- α-GaF3: GW (G₀W₀@PBEsol) theoretical electronic band gap 9.02 eV; vs measured: band gap 9.6 eV (rhombohedral)
- ordered MoSn0.5Si0.5 (R3m): r2SCAN theoretical electronic band gap 0.00 eV
- F1 H7 Lu8 O8 (R3m), P = 10 GPa: PET-MAD-S 1.6+D3(BJ) (machine-learned potential) V/N 10.9 Å³/atom
- Cd2Hg3S5 (R3m): HSE06 theoretical lowest direct band-gap energy E_dir 0.948 eV
- NiAgAl3 (Cm), on the lattice of NiAgIr3: rev-vdW-DF2 mean density of states in a window of roughly ±0.2 eV centred on E_F 0.396 states/eV per atom
- Al1 Cl6 Cs2 Tl1 (Fm-3m): vdW-DF2 G_Hill 9.30 GPa, isotropic Young's modulus in the Voigt–Reuss–Hill (VRH) scheme 25.15 GPa, elastic stiffness coefficient c11 55.76 GPa, elastic stiffness coefficient c12 14.45 GPa, elastic stiffness coefficient c44 5.09 GPa
- S6 Sn2 Ta1 (C2/m): r²SCAN+D3(BJ) mass density 5.043 g/cm^3, average distance from each atom to its closest neighbor 2.499 Å, cell parameter a 13.40 Å, lattice parameter b 3.552 Å, length of lattice vector c 8.685 Å, conventional-cell β 103.3 °
- Pb2Mn2STe3 (C2/m): r2SCAN (remark: not the ground state) average Mn-site bond length (6 nearest neighbors) 2.936 Å
- Cd4OS3 (Pmn21): PBEsol theoretical electronic band gap 0.63 eV
- AgCu2In5 (Cm), -2.4% biaxial strain in the (001) plane, other dimensions held: r2SCAN average distance from each atom to its closest neighbor 2.772 Å, minimum first-shell distance around Ag 2.795 Å, longest Ag–neighbour distance in the first coordination sphere 3.086 Å
- TiCu2 (Cmcm), +1.5% uniaxial strain along [001]: HSE06 mean density of states in a window of roughly ±0.2 eV centred on E_F 0.188 states/eV per atom, E_strained − E_unstrained 1.916 meV per atom, σ (uniaxial, tension positive) 3.118 GPa
- α-BaCu2Se2, +1.2% (001) biaxial strain: GW (G₀W₀@HSE06) theoretical electronic band gap 1.61 eV; vs measured: BaCu2Se2 (Pnma): optical gap 1.8 eV (roughly, at room temperature, by optical transmission and diffuse reflectance, on a polycrystal)
- Ir5 Rh3 (I-4m2): PBEsol mean density of states in a window of roughly ±0.2 eV centred on E_F 1.034 states/eV per atom
- O8 V2 W1 (P1), Cm ordering, 20% unlike pairs: PET-OMat-S (machine-learned potential) V/N 13.3 Å³/atom
- La3S4 (R-3m): optB88-vdW theoretical electronic band gap 0.00 eV
- ZnSnBi2 (Pmmn), -1% uniaxial strain along [001]: MACE-MPA-0 (machine-learned potential) E_strained − E_unstrained 0.224 meV per atom, σ (uniaxial, tension positive) -0.246 GPa